First-principles data

Task: estimate the LDA result for the neutral point defect Li_i in ferroelectric LN (40-atom simulation cell, with respect to the elemental phases) (remark: doubtful: it includes the strain energy of another functional's geometry).
Answer: formation enthalpy -1.25 eV

Task: estimate the PBEsol result for ordered GeS0.5Se0.5 in Cm.
Answer: cell length a 6.795 Å, lattice parameter b 3.839 Å, unit-cell edge length c 6.638 Å, density 5.200 g/cc, mean NN distance 2.590 Å and conventional unit cell angle β 109.1 °

Q: What does PBE give for Ga2NAs in P3m1?
A: The atomic volume is 17.4 A^3/atom.

Task: estimate the PBE+D3 result for the neutral point defect H_i in CuPt-ordered InP0.5As0.5 (28-atom simulation cell, with respect to the elemental phases) (remark: doubtful: it includes the strain energy of another functional's geometry).
Answer: formation enthalpy 1.33 eV

As measured, MoTe2 (P63/mmc) has an optical gap of 1.1 eV (nanostructure, 1 layer, absorption spectrum).
Task: estimate the HSE03 result for a two-dimensional crystal of 2H-molybdenum ditelluride in P63/mmc (2-layer stack).
Answer: theoretical Eg 1.34 eV

Task: estimate the PBEsol result for Zn substituting for Al (next to 2 Al and 1 In) in La2Al3In in Pmm2 (4.17% Zn).
Answer: cell length a 3.830 Å, lattice parameter b 4.686 Å, unit-cell edge length c 8.137 Å, doped-site bond distance d_avg, averaged over the 3 nearest neighbours 2.679 Å and relative change in mean atomic volume -0.052 %

Q: What does LDA give for YAl5N6 in C2/m (remark: doubtful: it includes the strain energy of another functional's geometry)?
A: The ΔHf is -1.73 eV atom⁻¹.

Q: What does PBEsol give for the neutral point defect In_Al in CuPt-ordered In0.5Al0.5P in R3m (28-atom simulation cell, with respect to the elemental phases)?
A: The formation enthalpy is 0.64 eV.

Experiment gives undoped BAs (zincblende, F-43m) a band gap of 1.82 eV.
Task: estimate the rSCAN result for the point defect Sb_As in zincblende boron arsenide (substituted fraction x = 1/16).
Answer: theoretical widest gap in the density of states around EF 1.343 eV and theoretical electronic gap between occupied and empty levels 1.343 eV

Task: estimate the PBEsol+D3(BJ) result for ordered LiMgAs0.75P0.25 in P-43m.
Answer: electron effective mass 0.29 m_e

Measurements on ThRu3B2 (P6/mmm) find a = 5.526 Å (hexagonal CeCo3B2 type).
Q: What does r2SCAN give for ThRu3B2 in P6/mmm?
A: The cell length a is 5.517 Å, the unit-cell edge length c is 3.074 Å, the density is 11.41 g/cc, the mean NN distance is 2.357 Å and the average distance from Th to its 20 nearest neighbors is 3.157 Å.

Q: What does PBE give for the neutral point defect V_Al (site 3 of 5) in NbWAl10 in P312 (36-atom supercell) (remark: doubtful: the average over energy may be far from the value at the Fermi level itself, and can even change the other way)?
A: The density of states within about 0.4 eV of the Fermi energy is 0.339 states/eV per atom.

Task: estimate the WC result for ordered CdSe0.5Te0.5 in P-4m2.
Answer: theoretical widest gap in the density of states around EF 0.370 eV and theoretical electronic gap between occupied and empty levels 0.370 eV

Task: estimate the r2SCAN result for a neutral Ag vacancy in AgCuAl in Imm2 (27-atom cell).
Answer: density of states within about 0.4 eV of the Fermi energy 0.235 states/eV per atom

Q: What does PBEsol give for Hf3Ge2SiN8 in C2/m?
A: The density is 8.637 g/cc, the mean NN distance is 1.991 Å, the cell length a is 10.35 Å, the lattice parameter b is 6.014 Å, the unit-cell edge length c is 6.115 Å and the conventional unit cell angle β is 123.9 °.

Task: estimate the r2SCAN result for MoPt2-type VNi2(010) (7.0 Å thick film) (remark: doubtful: it includes the strain energy of another functional's geometry).
Answer: surface energy σ 3.15 J/m2